According to r2SCAN, the Mn-Fe-Ni compound MnFe$_{2}$Ni in P4/mmm has a density of electronic states g(E) within roughly 0.2 eV on either side of the Fermi level of 0.642 states/eV per atom, a ⟨v$_{F}$⟩ of 3.457 10⁵ m/s, a degree of spin polarisation around E$_{F}$ of -53.92 % and a largest single-site spin moment (m$_{max}$) of 3.493 μB.

According to LDA, ZnSc$_{2}$GeO$_{6}$ in P$\bar{3}$m1 (remark: doubtful: it includes the strain energy of another functional's geometry) has a formation energy of -2.60 eV atom⁻¹.

According to MACE-MPA-0 (machine-learned potential), the cobalt platinum nickel silicide CoPt$_{3}$Ni$_{2}$Si$_{3}$ in Imm2 has a formation energy of -0.24 eV atom⁻¹.

According to r2SCAN, the Cu-Cd compound Cu$_{7}$Cd in Fm$\bar{3}$m (under 5 GPa pressure) has a lattice parameter along the a axis of 7.305 Å, a ρ$_{calc}$ of 9.496 g/cm3, an average nearest-neighbour interatomic distance of 2.583 Å, a shortest Cu–neighbor distance in the first coordination shell of 2.583 Å, a maximum first-shell Cu–neighbour separation r$_{max}$ of 2.583 Å and a volume strain ε$_{V}$ of -3.171 %.

At the r2SCAN level, rhombohedral vanadium sesquioxide shows a lattice parameter along the a axis of 4.981 Å, a c-axis length of 14.04 Å, a ρ$_{calc}$ of 4.950 g/cm3, an average nearest-neighbour interatomic distance of 1.973 Å, a shortest V–neighbor distance in the first coordination shell of 1.973 Å and a maximum first-shell V–neighbour separation r$_{max}$ of 2.068 Å. Experiment gives it a = 4.954, c = 13.989 Å (295 K, powder XRD) and a density of 4.87 g/cm³ (corundum, given as specific gravity).

At the MACE-MPA-0 (machine-learned potential) level, MgMo5Se8 in F-43m shows a V/N of 21.7 Å³ per atom.

According to r2SCAN, the hafnium zirconium boride HfZrB in P2/m ((001) biaxial strain, ε = -0.8%) has a maximum first-shell Zr–neighbour separation r$_{max}$ of 3.273 Å and a strain component in the direction normal to (001) of 0.445 %.

According to PET-OMat-S (machine-learned potential), Cs3MnCl5 in I4/mcm has a bulk modulus B$_{0}$ of 11 GPa.

At the HSE06 level, HfAuAg in I4mm shows a lowest Γ-point phonon frequency excluding acoustic modes (imaginary reported as negative) of 98.74 1/cm.

At the HSE06+D3 level, C$_{4}$Cl$_{4}$S$_{3}$ in P$\bar{1}$ ((001) biaxial strain, ε = -1.5%) shows a V/N of 22.1 Å³ per atom. Experiment gives unstrained C4Cl4S3 (P-1) a volume of 21.18 Å³/atom (180 K, diffraction).

At the r2SCAN level, PbSiGe$_{2}$ in Pmm2 ((001) biaxial strain, ε = -1.5%) shows a maximum first-shell Si–neighbour separation r$_{max}$ of 2.639 Å and a strain component in the direction normal to (001) of 1.263 %.

According to N12, Pt3SSe2Te3 in P3m1 (remark: doubtful: it includes the strain energy of another functional's geometry) has a formation energy of -0.29 eV atom⁻¹.

At the PBEsol level, MoCo2Al in Fm-3m (spins 90° spiral) shows a magnetization M of 0.00 μB per atom.

According to r2SCAN, the erbium iridium silicide ErIrSi$_{3}$ in I4mm (uniaxial strain ε = +1.6% along [001]) has a V/N of 17.1 Å³ per atom.

According to rVV10, C$_{4}$H$_{12}$Br$_{4}$FeP in F$\bar{4}$3m ((001) biaxial strain, ε = +1%) has a V/N of 15.0 Å³ per atom.

At the PBEsol level, the Pt-Co-Ni compound Pt$_{2}$CoNi$_{9}$ in P4/mmm shows a magnetization M of 0.67 μB per atom.

According to HSE06, Ti$_{3}$Si$_{5}$C$_{8}$ in P3m1 ((11$\bar{2}$0) biaxial strain, ε = +2%) has a V/N of 11.6 Å³ per atom.

According to PBEsol, CaAsP$_{2}$ in P$\bar{1}$ (remark: doubtful: it relaxed to a cell whose proportions differ from the given one's by over 8%) has an electron band mass of 0.31 m0.

According to r2SCAN, calcium pyroniobate in C2/m ((001) biaxial strain, ε = -2%) has a V/N of 15.8 Å³ per atom. In experiments on unstrained Ca2Nb2O7 (Pna21), the volume is 12.72 Å³/atom (diffraction).

At the LDA level, L21 MnCo$_{2}$Ge ((111) biaxial strain, ε = +1%) shows a density of electronic states g(E) within roughly 0.2 eV on either side of the Fermi level of 0.330 states/eV per atom, a ⟨v$_{F}$⟩ of 4.967 10⁵ m/s, a degree of spin polarisation around E$_{F}$ of 90.59 % and a largest single-site spin moment (m$_{max}$) of 3.253 μB. Measurements on unstrained MnCo2Ge (Fm-3m) find an ordered moment of 3.25 μB (for Mn, XMCD).

At the PET-OMat-S+D3(BJ) (machine-learned potential) level, Mg$_{2}$SiS$_{4}$ in P$\bar{3}$m1 (ε = +2% along [11$\bar{2}$0], all other strain components zero) shows an energy relative to the unstrained structure of 1.945 meV atom⁻¹ and an applied uniaxial stress (σ > 0 for tension) of 1.565 GPa.

According to r²SCAN+D3(BJ)-ATM, C$_{4}$H$_{5}$N$_{3}$O$_{2}$ in P1 (under 4 GPa pressure) has a V/N of 8.0 Å³ per atom. When C4H5N3O2 (P1) at ambient pressure is measured, the volume is 9.69 Å³/atom (105 K, diffraction).

At the r2SCAN level, Y2NiZn in P21/m (-1.6% uniaxial strain along [001]) shows a calculated bandgap energy of 0.00 eV.

According to HSE12s, YAgCuSn in F-43m (remark: doubtful) has a ⟨v$_{F}$⟩ of 9.716 10⁵ m/s.